RuCoSi2 (P4/mmm), (110) surface, 8.2 Å film; DFT-PBE; surface energy γ 1.1 J/m2
Zn<sub>2</sub>PI, neutral I vacancy (V<sub>I</sub>) in a sheet, calculated in a cell of 36 atoms; DFT-PBE; geometric thickness (center to center of the outermost atoms) 4.019 Å; average outward breathing displacement of the defect's nearest neighbours -0.632 Å; largest atomic shift in the host crystal 0.790 Å
trigonal Ti<sub>2</sub>TaW<sub>3</sub> (P3m1); DFT (r2SCAN); average volume per atom 16 Å3/atom
orthorhombic Au<sub>3</sub>In (Pmmn), (100) surface, 7.1 Å thick film; DFT-PBEsol; average DOS within approximately ±0.2 eV of the Fermi level 0.476 states/eV per atom
hexagonal CdZn<sub>5</sub> (P-6m2); DFT-PBE; average DOS within approximately ±0.4 eV of the Fermi level 0.287 states/eV per atom
orthorhombic Ti<sub>2</sub>CSi (Pmc2<sub>1</sub>), (010) surface, 14.1 Å thick film; PET-OMat-S (machine-learned potential); surface energy γ 1.9 J/m2
SnBiSbTe4 (R3m); hybrid DFT (HSE06) (remark: doubtful: the step to a band edge, which was taken from another method's bands, may not hold here); computed smallest direct gap 0.479 eV
tetragonal Cs<sub>2</sub>SnCl<sub>6</sub> (I4/mmm); PBE+D3(BJ) (remark: doubtful); m<sub>h</sub>* (harmonic average over directions) 1.710 m₀
rhombohedral ordered Cd<sub>0.5</sub>Zn<sub>0.5</sub>O (R3m), (11-20) surface, 6.9 Å thick film; DFT-PBE; ionisation energy 5.7 eV
orthorhombic MgHg<sub>3</sub>ZnTe<sub>5</sub> (Imm2), neutral Hg vacancy (V<sub>Hg</sub>) (site 1 of 3), calculated in a cell of 30 atoms; B3LYP; net μ<sub>spin</sub> per cell 0.001 Bohr magnetons; maximum spin magnetic moment on a single atom 0.000 Bohr magnetons
trigonal ordered MoS<sub>0.5</sub>Se<sub>1.5</sub> (P3m1), neutral S vacancy (V<sub>S</sub>), -1% biaxial (0001) strain, 24-atom supercell, elemental reference states; DFT (LDA) (remark: doubtful: it includes the strain energy of another functional's geometry); formation energy E<sub>f</sub> 3.7 eV
zinc-blende ZnS (F-43m), As atom occupying a S lattice site (As<sub>S</sub>), 1 of 16 replaced; DFT-PBE; substitutional energy 2.5 eV
orthorhombic PtSi (Pnma); RPBE (remark: doubtful: it includes the strain energy of another functional's geometry); E<sub>f</sub> -0.6 eV atom⁻¹; vs observed: formation enthalpy = -120 kJ/mol (298.15 K)
trigonal ordered In<sub>0.5</sub>Al<sub>0.5</sub>Sb (P3m1), Sn atom occupying an Al lattice site (Sn<sub>Al</sub>), 1-in-9 doping, with -1.2% equibiaxial strain parallel to (0001); PET-MAD-S 1.6 (machine-learned potential); substitutional energy 0.6 eV
rhombohedral ordered In<sub>0.25</sub>Ga<sub>0.75</sub>P (R3m), neutral In vacancy (V<sub>In</sub>), calculated in a cell of 32 atoms; SCAN (remark: doubtful: the moment doesn't fit the electron count, so bands are partly filled on this k-mesh); net μ<sub>spin</sub> per cell 0.778 Bohr magnetons; maximum spin magnetic moment on a single atom 0.265 Bohr magnetons
inverse perovskite Sc<sub>3</sub>InC; DFT-PBEsol; average volume per atom 18 Å3/atom
Mg3ZnF8 (Immm); vdW-DF-cx; effective mass of electrons 0.54 m₀
chalcopyrite CdSnAs<sub>2</sub>, (110) surface, 8.6 Å thick film; PBE+D3; ionisation energy 4.8 eV
trigonal Y<sub>2</sub>Ga<sub>4</sub>ScAlN<sub>8</sub> (P3m1); revTPSS; effective mass of electrons 0.22 m₀
ZrWN2 (P-6); DFT (LDA); average DOS within approximately ±0.4 eV of the Fermi level 0.167 states/eV per atom
LaSi2NbO8 (I-4m2); DFT-PBE; unit cell dimension a 6.946 Å; length of lattice vector c 6.031 Å; crystal density 4.748 g cm⁻³; avg. NN distance r<sub>NN</sub> 1.756 Å; min. internuclear distance 1.642 Å
monoclinic W<sub>2</sub>Mo<sub>2</sub>S<sub>5</sub>Se<sub>3</sub> (Pm), neutral S-on-Mo antisite (S<sub>Mo</sub>) (next to 5 S and 1 Se), calculated in a cell of 24 atoms; DFT (LDA); computed largest eigenvalue gap in the neighborhood of the Fermi level 0.295 eV; computed electronic gap between occupied and empty levels 0.000 eV
C54 TiGe<sub>2</sub> (Fddd), neutral O interstitial (O<sub>i</sub>), calculated in a cell of 36 atoms; r2SCAN+D3(BJ)-ATM; average DOS within approximately ±0.4 eV of the Fermi level 0.365 states/eV per atom
dhcp Cu, (10-10) surface, 4.5 Å thick film; rSCAN; work function φ 4.8 eV; vs observed: Cu (Fm-3m): work function = 4.65 eV (clean metal electrode)